Simulation summary

Compound & Symmetry & Case & Theory & Cell volume per atom [Å³ per atom] & expt. \\
\hline
trigonal Al3Ga3N2P4 & P3m1, trigonal & - & PBEsol+D3(BJ)-ATM & 16 & - \\
triclinic C30H32N2O2 & P-1, triclinic & at 1 GPa & HSE06+D3(BJ) & 8 & C30H32N2O2 (P-1) at ambient pressure: volume = 9.14 Å³/atom (293 K, diffraction) \\
Co3Pt2Pd2Ni & P-4m2 & - & DFT-r2SCAN & 13 & - \\
trigonal C2Hf3NbSi2 & P3m1, trigonal & +4.5% uniaxial strain along [1-100] & DFT-r2SCAN & 15 & - \\
Al3AuO6 & P-1 & - & DFT-PBEsol & 10 & - \\
V2Se3SH2 & R3m & - & rev-vdW-DF2 & 15 & - \\
Sn2Ge2SSe3 & I4/mmm & at 3 GPa & GAM & 25 & - \\
hexagonal C2In4SnTe & P-6m2, hexagonal & - & TM & 20 & - \\
Cd2Sn2SiO8 & C2/m & at 2.5 GPa & DFT-r2SCAN & 13 & - \\
rhombohedral Co3Ni & R-3m, rhombohedral & - & DFT-PBEsol & 10 & - \\
tetragonal AsGaInSb & P4/mmm, tetragonal & at 1.5 GPa & DFT (LDA) & 22 & - \\
triclinic C9H9ClN2O2 & P-1, triclinic & +1.6% biaxial strain in the (001) plane & rVV10 & 10 & unstrained C9H9ClN2O2 (P-1): volume = 10.20 Å³/atom (298 K, diffraction) \\
AuAsS & Pca21 & - & rev-vdW-DF2 & 22 & - \\
tetragonal CS2 & P42/mnm, tetragonal & at 0.5 GPa & rVV10 & 24 & - \\
triclinic Cs4S3Se2Te & P1, triclinic & P1 order with 75% unlike pairs & PET-MAD-S 1.6 (machine-learned potential) & 38 & - \\
ScBi & Pm-3m & - & DFT-r2SCAN & 26 & - \\